lead cadmium telluride (Pb3CdTe4) (space group P4/mmm) / PET-MAD-S 1.6 (machine-learned potential) / elastic constant C44: 11.62 GPa / Poisson's ratio (Hill average): 0.277 / longitudinal speed of sound in a polycrystal: 2.961 km/s / transverse speed of sound in a polycrystal: 1.644 km/s / elastic Debye temperature: 169.2 K
strontium hafnium oxide (SrHfO3) (space group Imma), lattice parameters set to SrPtO3 values / HSE06 hybrid DFT / calculated smallest direct gap: 5.729 eV [measured: SrHfO3 (Pnma): band gap 6.1 eV (film, spectroscopic ellipsometry)]
Zn2SnGeN4 (space group I-4), +1% uniaxial strain along [001] / PET-OMat-S+D3(BJ) (machine-learned potential) / mean lattice thermal conductivity at 300 K: 41.55 W/(m K) / lattice thermal conductivity across the c axis at 300 K: 40.88 W/(m K) / lattice thermal conductivity along the c axis at 300 K: 42.87 W/(m K) / mean lattice thermal conductivity at 300 K with a single isotope of each element: 45.19 W/(m K)
La3Bi6SbAs2 (space group C2/m), -1% (010) biaxial strain / r2SCAN meta-GGA (remark: without LO-TO splitting) / highest zone-center phonon frequency: 128 cm⁻¹